Simulation summary

formula & space group & case & functional & remark & result & measured \\
\hline
C23H25NO4 & P-1 & at 2 GPa & rVV10 & doubtful: the cell isn't fully relaxed & volume 8 Å^3/atom & C23H25NO4 (P-1) at ambient pressure: volume 9.66 Å³/atom (173 K, diffraction) \\
SrGeZnSb2 & Cmc2_1 & - & DFT (r2SCAN) & - & volumetric mass density 5.598 g/cm³; ⟨dNN⟩ 2.855 angstrom; lattice constant a 4.570 angstrom; cell parameter along the b axis 17.17 angstrom; cell parameter along the c axis 7.092 angstrom; average distance from the Ge site to its 14 nearest neighbors 3.434 angstrom & - \\
Ba2SiTeSe3 & P2_1/m & - & DFT-PBEsol & - & volume 31 Å^3/atom & - \\
C4H6S2 & P2_1/c & - & HSE06+D3 & - & calculated minimum direct energy gap 2.841 eV & - \\
intermetallic RuFeCoGa & F-43m & - & DFT (r2SCAN) & - & formation enthalpy -0.2 eV per atom & - \\
Rb3ReH6 (rubidium rhenium hydride) & Fm-3m & - & PBEsol+SOC & - & calculated VBM–CBM gap 0.0 eV & - \\
Mo4GaPbC2 & P-6m2 & - & r2SCAN-L & - & formation enthalpy 0.0 eV per atom & - \\
intermetallic Co7AgCuSn3 & Imm2 & - & BLYP & doubtful: it includes the strain energy of another functional's geometry & formation enthalpy 0.4 eV per atom & - \\
Mg2SnSiN4 & I-4 & -1% uniaxial strain along [001] & DFT-PBEsol & - & lowest optical-branch frequency at the BZ center (negative for an imaginary mode) 226.5 cm-1; mean clamped-ion dielectric constant 5.217; polarization-averaged long-wavelength refractive index 2.284; birefringence Δn (ne − no) 0.093 & - \\
Ag2ClI & P3m1 & +1.5% uniaxial strain along [11-20], other dimensions held & DFT-PBEsol & doubtful & mean clamped-ion dielectric constant 4.918; polarization-averaged long-wavelength refractive index 2.218 & - \\
BaCaMg4As4 (barium calcium magnesium arsenide) & Cmmm & - & DFT-PBEsol & doubtful: the gap is so narrow that the bands may be inverted & hole effective mass mh* harmonically averaged over directions 0.396 m_0 & - \\
intermetallic Fe2Ni & P-3m1 & - & DFT (LDA) & - & electronic density of states near the Fermi level (within about 0.2 eV) 1.416 states/eV per atom; mean Fermi velocity ⟨vF⟩ 2.433 10⁵ m/s; electron spin polarization in an energy window around EF -47.97 %; largest atomic spin magnetic moment 2.378 Bohr magnetons & - \\
intermetallic IrNi11 & P-62m & - & DFT-PBEsol & - & volume 11 Å^3/atom & - \\
ScMnO3 (scandium manganese oxide) & P2_1/c & - & hybrid DFT (HSE06) & not the ground state & magnetic moment per atom 0.8 μB per atom & - \\
SmScSi (samarium scandium silicide) & I4/mmm & +2.4% biaxial strain in the (100) plane, other dimensions held & DFT-PBEsol & - & electronic density of states near the Fermi level (within about 0.2 eV) 4.169 states/eV per atom; electron spin polarization in an energy window around EF 91.04 %; largest atomic spin magnetic moment 5.480 Bohr magnetons; energy relative to the unstrained structure 10.46 meV per atom; average in-plane normal stress (+ tensile, − compressive) 2.945 GPa & - \\
Hf4AlC2Te & P-6m2 & - & vdW-DF-cx & - & electronic density of states near the Fermi level (within about 0.2 eV) 0.209 states/eV per atom & - \\
alpha-N & Pa-3 & started as P213 & rev-vdW-DF2 & - & total energy with respect to the R-3c structure -1.17 meV per atom & - \\
LiCa2RuO6 (lithium calcium ruthenium oxide) & I4/m & - & hybrid DFT (HSE06) & - & volume 11 Å^3/atom & - \\
CuInBr4 (copper indium bromide) & C2/m & +1.2% biaxial strain in the (100) plane & DFT (LDA) & - & average in-plane normal stress (+ tensile, − compressive) 0.875 GPa & - \\
cubic KMgCl3 & - & - & hybrid DFT (HSE06) & - & volume 25 Å^3/atom & - \\
L12 PdCu3 & - & -2% uniaxial strain along [001] & DFT (r2SCAN) & - & calculated VBM–CBM gap 0.0 eV & unstrained PdCu3 (Fm-3m): band gap 0 eV (a metal, no gap) \\
Cu3CaTe4 & P-43m & - & DFT (r2SCAN) & - & electronic density of states near the Fermi level (within about 0.2 eV) 0.807 states/eV per atom & - \\
AgCNSe & Pnnm & on the lattice of AgCNS & DFT (r2SCAN) & - & calculated VBM–CBM gap 2.5 eV & - \\
MgVGaO4 (magnesium vanadium gallium oxide) & Imma & - & r2SCAN+rVV10 & - & calculated VBM–CBM gap 0.0 eV & - \\